Calculated properties

crystal  space group  functional  mean electron effective mass [m_e]  experimental value
K2MgZrSe4  P2/m  r2SCAN+rVV10  0.60  -
RbNaMnBr$_4$  P2$_1$/m, no. 11  r2SCAN+U+rVV10  0.41  -
RbBiCl$_{14}$  P1, no. 1  r2SCAN+rVV10  17.00  -
NaLiNi$_2$F$_6$  R3, no. 146  r2SCAN+U  6.90  -
K₂NaAsCl₆  R3̄  r2SCAN+rVV10  0.89  -
SnTa$_3$(PO$_4$)$_6$  R3, no. 146  r2SCAN  3.40  -
In$_2$S$_3$  P2$_1$/m, no. 11  r2SCAN  0.23  -
NaAt·2H$_2$O  P$\bar{1}$, no. 2  r2SCAN+rVV10  0.34  -
Bi$_2$O$_2$Se  C2/c, no. 15  r2SCAN+rVV10  0.30  Bi2O2Se (I4/mmm): electron mass = 0.37 m_e (along c)
Sb$_2$TeS$_2$  C2/m, no. 12  r2SCAN+rVV10  0.61  -
Sr$_2$TaMoO$_6$  I4/m, no. 87  r2SCAN+U  0.70  -
Sr2SmNbO6  P21/c  r2SCAN  0.94  -
MgGaAlTe$_4$  I$\bar{4}$, no. 82  r2SCAN+rVV10  0.38  -
LiYb2F7  Cmm2  r2SCAN  35.00  -
BaMgCo$_2$F$_8$  P$\bar{1}$, no. 2  r2SCAN+U  3.60  -
CuCoCrF$_6$  P$\bar{3}$1c, no. 163  r2SCAN+U  6.70  -
K$_3$LaY$_2$Se$_6$  C2/m, no. 12  r2SCAN+rVV10  0.59  -
Li2VO(SO4)2  I4cm  r2SCAN+U  8.90  -
Ba$_4$Te$_3$Se  Cmmm, no. 65  r2SCAN+rVV10  0.40  -
K$_3$CeU$_2$Te$_6$  C2/m, no. 12  r2SCAN+rVV10  8.60  -
CoRhF$_6$  P$\bar{1}$, no. 2  r2SCAN+U  5.50  -
Sr$_2$Re$_6$S$_{11}$  R$\bar{3}$c, no. 167  r2SCAN  4.90  -
CsDyS2  R-3m  r2SCAN+rVV10  0.47  -
Sr3CdBr6Cl2  C2/m  r2SCAN+rVV10  0.51  -
SrHfCl$_6$  R$\bar{3}$, no. 148  r2SCAN+rVV10  3.20  -
KBa$_2$ReO$_6$  P2$_1$/c, no. 14  r2SCAN  1.40  -
NaAgP$_2$O$_6$  C2/c, no. 15  r2SCAN  0.55  -
La$_3$BO$_3$N$_2$  Pnma, no. 62  r2SCAN  0.66  -
Na$_3$InSb$_2$  P2$_1$/c, no. 14  r2SCAN+rVV10  0.52  -
CrAlP  I4mm, no. 107  r2SCAN  0.63  -
Rb$_2$CeYS$_4$  P2/m, no. 10  r2SCAN+rVV10  0.77  -
YP$_3$O$_9$  C222$_1$, no. 20  r2SCAN  0.55  -